Simulation summary

[DD-r²SCANH with spin-orbit coupling] BiPO4 (Pbcn): calculated band gap Eg = 4.6 eV [observed: BiPO4 (phase not stated): band gap 3.85 eV]
[r2SCAN] RaSrO2 (P6_3/mmc): calculated band gap Eg = 3.2 eV
[r2SCAN] BaY2MgO5 (Immm): calculated band gap Eg = 3.5 eV
[r2SCAN] MoReSi3 (P4/nmm): calculated band gap Eg = 0.0 eV
[HSE06] ottemannite Sn2S3 (Pnma): calculated band gap Eg = 1.2 eV [observed: band gap 1.15 eV (powder, optical measurement)]
[HSE06] Cu2P2Cl (P2_1/c): calculated band gap Eg = 1.6 eV
[HSE06] RbAcTe2 (R-3m): calculated band gap Eg = 2.5 eV
[HSE06] GeClF3 (R3m): calculated band gap Eg = 6.3 eV